Calculated properties

- TaSi3C4 [P3m1, trigonal]: PET-MAD-S 1.6 (machine-learned potential) second-order elastic constant C44 92.71 GPa, Hill-averaged Poisson ratio 0.238, polycrystalline longitudinal elastic wave velocity v_l 8.104 km s⁻¹, v_t (polycrystal) 4.749 km s⁻¹, Debye temperature Θ_D from the average sound velocity 698.8 K
- TiCdN2 [R-3m, rhombohedral]: PET-OMat-S (machine-learned potential) second-order elastic constant C44 25.26 GPa
- Ti2Al3C4 [P63/mmc]: MACE-MPA-0 (machine-learned potential) second-order elastic constant C44 133.8 GPa, Hill-averaged Poisson ratio 0.256, polycrystalline longitudinal elastic wave velocity v_l 10.11 km s⁻¹, v_t (polycrystal) 5.787 km s⁻¹, Debye temperature Θ_D from the average sound velocity 863.1 K
- gamma-CuI [F-43m, cubic]: GFN1-xTB (tight binding) second-order elastic constant C44 24.23 GPa, Hill-averaged Poisson ratio 0.356, polycrystalline longitudinal elastic wave velocity v_l 3.772 km s⁻¹, v_t (polycrystal) 1.785 km s⁻¹, Debye temperature Θ_D from the average sound velocity 193.1 K [expt.: C44 18.2 GPa (sphalerite), longitudinal speed of sound 2.797 km/s (zincblende, single crystal, 300 K, Hill average of single-crystal constants, ultrasonic pulse), Debye temperature 181 K (zincblende)]
- Sn2SbI [P4/mmm, tetragonal]: PET-MAD-S 1.6 (machine-learned potential) second-order elastic constant C44 1.56 GPa, Hill-averaged Poisson ratio 0.372
- ZrSi [Fm-3m], on the lattice of ZrAs: DFT-PBEsol second-order elastic constant C44 22.65 GPa
- Ti [P6/mmm]: PET-OMat-S (machine-learned potential) second-order elastic constant C44 49.07 GPa, Hill-averaged Poisson ratio 0.252, polycrystalline longitudinal elastic wave velocity v_l 6.400 km s⁻¹, v_t (polycrystal) 3.685 km s⁻¹, Debye temperature Θ_D from the average sound velocity 472.4 K [expt.: C44 70.5 GPa (300 K, measured polycrystal stiffness); Ti (P63/mmc): Poisson's ratio 0.34 (>99% pure), longitudinal speed of sound 6.33 km/s (polycrystal, 293 K), transverse speed of sound 3125 m/s (298 K), Debye temperature 430 K (approximate value)]
- Mo2WN3 [P-6m2, hexagonal]: PET-OMat-S (machine-learned potential) second-order elastic constant C44 277.0 GPa, Hill-averaged Poisson ratio 0.241, polycrystalline longitudinal elastic wave velocity v_l 7.482 km s⁻¹, v_t (polycrystal) 4.369 km s⁻¹, Debye temperature Θ_D from the average sound velocity 667.4 K
- ordered W0.5Mo0.5O3 [P4/mmm, tetragonal]: PET-MAD-S 1.6 (machine-learned potential) second-order elastic constant C44 62.96 GPa
- SnMgSeTe [R3m, rhombohedral]: PET-OMat-S (machine-learned potential) second-order elastic constant C44 19.83 GPa, Hill-averaged Poisson ratio 0.286, polycrystalline longitudinal elastic wave velocity v_l 3.550 km s⁻¹, v_t (polycrystal) 1.944 km s⁻¹, Debye temperature Θ_D from the average sound velocity 214.2 K
- ordered Si0.5Sn0.5 [P3m1, trigonal]: PET-MAD-S 1.6 (machine-learned potential) second-order elastic constant C44 27.43 GPa, Hill-averaged Poisson ratio 0.272, empirical Vickers hardness estimate 4.652 GPa, polycrystalline longitudinal elastic wave velocity v_l 4.691 km s⁻¹, v_t (polycrystal) 2.627 km s⁻¹, Debye temperature Θ_D from the average sound velocity 289.1 K
- Al3ScZn2O8 [R-3m, rhombohedral]: SevenNet-0 (machine-learned potential) second-order elastic constant C44 68.95 GPa, Hill-averaged Poisson ratio 0.296, polycrystalline longitudinal elastic wave velocity v_l 7.981 km s⁻¹, v_t (polycrystal) 4.296 km s⁻¹, Debye temperature Θ_D from the average sound velocity 655.5 K
- PdCo3Si4 [R3, rhombohedral]: GFN1-xTB (tight binding) second-order elastic constant C44 59.43 GPa, Hill-averaged Poisson ratio 0.349, polycrystalline longitudinal elastic wave velocity v_l 5.942 km s⁻¹, v_t (polycrystal) 2.864 km s⁻¹, Debye temperature Θ_D from the average sound velocity 415.4 K
- YScAlN3 [P3m1]: PET-OMat-S (machine-learned potential) second-order elastic constant C44 109.3 GPa
- Au3InGa2C3 [P-62m]: PET-MAD-S 1.6 (machine-learned potential) second-order elastic constant C44 24.81 GPa, Hill-averaged Poisson ratio 0.372, polycrystalline longitudinal elastic wave velocity v_l 4.041 km s⁻¹, v_t (polycrystal) 1.823 km s⁻¹, Debye temperature Θ_D from the average sound velocity 242.6 K
- CaLu2FeO6 [R-3]: MACE-MPA-0 (machine-learned potential) second-order elastic constant C44 30.03 GPa
- ZnMnSeTe [R-3m]: PET-OMat-S (machine-learned potential) second-order elastic constant C44 24.17 GPa
- ZnHgMgS3 [P3m1, trigonal]: MACE-MPA-0 (machine-learned potential) second-order elastic constant C44 17.38 GPa
- Au [Fm-3m]: DFT-PBE second-order elastic constant C44 27.17 GPa, Hill-averaged Poisson ratio 0.436, polycrystalline longitudinal elastic wave velocity v_l 3.024 km s⁻¹, v_t (polycrystal) 1.020 km s⁻¹, Debye temperature Θ_D from the average sound velocity 132.0 K [expt.: C44 41.5 GPa (single crystal), Poisson's ratio 0.42 (hard drawn), longitudinal speed of sound 3.355 km/s (cubic, 0 K), transverse speed of sound 1200 m/s, or 1.2 km/s (293 K, hard-drawn), Debye temperature 165 K (low-temperature value)]
- Y2SrSi2 [P4mm, tetragonal]: PET-OMat-S (machine-learned potential) second-order elastic constant C44 1.49 GPa
- ordered In0.5Ga0.5Se [R3m, rhombohedral]: PET-MAD-S 1.6+D3(BJ) (machine-learned potential) second-order elastic constant C44 10.17 GPa
- GaBP2 [P-4m2]: PET-OMAD-S (machine-learned potential) second-order elastic constant C44 86.61 GPa, Hill-averaged Poisson ratio 0.245, empirical Vickers hardness estimate 10.63 GPa, polycrystalline longitudinal elastic wave velocity v_l 7.372 km s⁻¹, v_t (polycrystal) 4.284 km s⁻¹, Debye temperature Θ_D from the average sound velocity 568.6 K
- lonsdaleite Ge: GFN1-xTB (tight binding) second-order elastic constant C44 27.34 GPa
- PbSiC2 [R3m, rhombohedral]: SevenNet-l3i5 (machine-learned potential) second-order elastic constant C44 62.86 GPa